DFT results

| Formula | Space group | System | experiment | Functional | Volume [Å3/atom] |
|---|---|---|---|---|---|
| ScCuCl₄ | I4̄ | - | - | DFT (PBEsol) | 26.4 |
| zinc blende BeS | F4̄3m | -2% biaxial strain in the (110) plane | - | r2SCAN meta-GGA | 14.0 |
| stannite InZn₂CuS₄ | - | - | - | DFT (PBEsol) | 20.0 |
| CuPdBa₂Sb₂ | P6̄m2 | - | - | DFT-LDA | 27.7 |
| AgO | P42/mmc | - | AgO (C2/c): volume = 13.33 Å³/atom (diffraction) | BEEF-vdW | 15.5 |
| Cd₅STe₄ | I4̄m2 | - | - | MS1 | 33.1 |
| ZnAg₂GeSe₂Te₂ | C2 | - | - | r²SCAN+SOC | 27.6 |
| PtTa | Pmma | - | - | OFR2 | 16.0 |
| In₂Ga₃As₃Bi₂ | R3m | - | - | r2SCAN meta-GGA | 28.7 |
| ZnMg₂O₃ | P3m1 | at 3 GPa | - | DFT (PBEsol) | 11.6 |
| Nb₅CN₄ | P6̄m2 | - | - | r2SCAN meta-GGA | 11.0 |
| FrGaTe2 | P63/mmc | - | - | DFT (PBEsol) | 33.8 |
| CdIn4P4S | R3m | - | - | PET-OMAD-S (machine-learned potential) | 25.3 |
| RuLiF₆ | P312 | +1% biaxial strain in the (11-20) plane | - | vdW-DF-C09 | 11.9 |
| AlGaScN₃ | P3m1 | -0.5% uniaxial strain along [1-100] | - | PET-OMat-S (machine-learned potential) | 9.9 |
| SnGe3Se4 | P3m1 | - | - | rVV10 | 28.2 |